Q: What does rev-vdW-DF2, under hydrostatic pressure give for hausmannite (Mn3O4)?
A: The bulk modulus is 125 GPa.
Experiment gives Mn3O4 (I41/amd) a bulk modulus of 137.4 GPa.

Task: estimate the r2SCAN+D4 result for brucite (Mg(OH)2).
Answer: static permittivity 7
When Mg(OH)2 (P-3m1) is measured, the static permittivity is 8.9 (brucite).

Task: estimate the GGA-PBEsol result for Cs2CdGe3S8 (P212121).
Answer: energy of formation -0.7 eV/atom

Q: What does r2SCAN0 give for Cs2In2(Te4O10)(TeO3)2 (#2)?
A: The computed band gap is 5.5 eV.

Task: estimate the G0W0@r2SCAN result for Pb5S2I6 (#12) (r2SCAN+rVV10 optimized structure).
Answer: computed least direct gap 2.82 eV
When it is measured, the band gap is 1.73 eV (diffuse reflectance).

Task: estimate the PBE0 result for α-SrTa2O6 (r2SCAN-optimized structure).
Answer: computed band gap 5.6 eV
Measurements on SrTa2O6 (Pnma) find a band gap of 4.4 eV (orthorhombic).

Q: What does optB86b-vdW give for distorted-rutile NbO2 (#88)?
A: The volume is 12 Å³/atom.
Experiment gives it a volume of 11.59 Å³/atom (diffraction).

Task: estimate the r2SCAN meta-GGA result for YAg2 (#139).
Answer: lattice constant a 3.715 Å and lattice constant c 9.226 Å
When it is measured, a = 3.701, c = 9.201 Å (MoSi2 type).

Q: What does G0W0@r2SCAN give for AgBiP2Se6 (#148) (r2SCAN+rVV10 optimized structure)?
A: The computed least direct gap is 2.25 eV.
Experiment gives it a smallest direct gap of 1.67 eV (20 K, micro-thermoreflectance).

Task: estimate the r2SCAN+D4 result for layered LiVO2 (R-3m).
Answer: lattice constant a 2.882 Å and lattice constant c 14.514 Å
Experiment gives LiVO2 (R-3m) a = 2.84, c = 14.7 Å (α-NaFeO2 type).

Q: What does B3LYP give for cubic BaZrO3 (Pm-3m)?
A: The static permittivity is 59.
Experiment gives it a static permittivity of 43 (perovskite, 298 K).

Task: estimate the LAK result for D022 VPt3 (#139).
Answer: lattice constant a 3.906 Å and lattice constant c 8.042 Å
In experiments on VPt3 (I4/mmm), a = 3.846, c = 7.796 Å.

Q: What does AM05 give for hexagonal CrH (#194)?
A: The bulk modulus is 270 GPa.
Measurements on it find a bulk modulus of 248 GPa (298 K, DAC XRD compression).

Q: What does MS2 give for chalcopyrite CdGeP2 (#122)?
A: The volume is 22 Å³/atom.
When it is measured, the volume is 22.15 Å³/atom (diffraction).

Task: estimate the r2SCANh result for zinc blende AlP (#216).
Answer: static permittivity 9
Measurements on AlP (F-43m) find a static permittivity of 9.8 (zincblende).

Task: estimate the r2SCAN meta-GGA result for orthorhombic SnSe (#62).
Answer: lattice constant a 11.680 Å, lattice constant b 4.124 Å and lattice constant c 4.700 Å
As measured, SnSe (Pnma) has a = 11.501, b = 4.153, c = 4.445 Å (orthorhombic Pnma layered, 295 K, earlier experimental crystal structure, on the paper's own axes).